DFT (r2SCAN) run on BaCa8As5P (P1, No. 1) finished: calculated VBM–CBM gap = 1.79 eV
DFT (r2SCAN) run on TaNi5 (P-62m), -4.5% uniaxial strain along [0001] finished: average lateral strain = 1.508 %
hybrid DFT (HSE06) run on SnZn4Se5 (Imm2, No. 44), +1% equibiaxial strain in (001) finished: calculated Eg (direct) = 1.740 eV
optB88-vdW run on WGe2 (I4/mmm, No. 139), +1.5% strain along [100], no Poisson relaxation finished: density of states within about 0.2 eV of the Fermi energy = 0.317 states/eV per atom, average electron speed at the Fermi level = 4.364 10⁵ m/s, strain energy = 3.215 meV atom⁻¹, σ (uniaxial, tension positive) = 4.370 GPa
DFT (PBEsol) run on PdPt5 (C2/m, No. 12) finished: formation energy per atom = -0.02 eV/atom
DFT (PBEsol) run on NaBiTi2O6 (Pmm2, No. 25) (remark: doubtful: it relaxed to a cell whose proportions differ from the given one's by over 8%) finished: aggregate shear-wave velocity VS = 2.758 km s⁻¹, elastic-constant Debye temperature TD = 398.1 K
DFT (PBEsol) run on LaMgSi (I41md, No. 109) finished: density of states within about 0.2 eV of the Fermi energy = 0.833 states/eV per atom, G_VRH = 37.32 GPa, Young's modulus (Voigt–Reuss–Hill average) = 93.07 GPa, c11 = 101.5 GPa, c12 = 34.06 GPa, c13 = 40.98 GPa
HSE03 run on 3C-AlN finished: calculated Eg (direct) = 5.337 eV [expt.: AlN (F-43m): smallest direct gap = 5.93 eV (film, spectroscopic ellipsometry)]
r2SCAN+D3(BJ)-ATM run on YLuO3 (Pnma, No. 62) finished: ε∞ (isotropic average) = 4.135, orientationally averaged refractive index in the long-wavelength limit = 2.034
DFT (r2SCAN) run on CsRbCa2AsSb (P4mm, No. 99) finished: mean atomic volume = 39.3 A^3/atom
PET-OMAD-S (machine-learned potential) run on Ba6NaCd2In3 (Immm, No. 71), -1% equibiaxial strain in (010) finished: mean atomic volume = 37.3 A^3/atom
SevenNet-l3i5 (machine-learned potential) run on Ag2HgPbTe4 (I-42m, No. 121) finished: mean atomic volume = 36.4 A^3/atom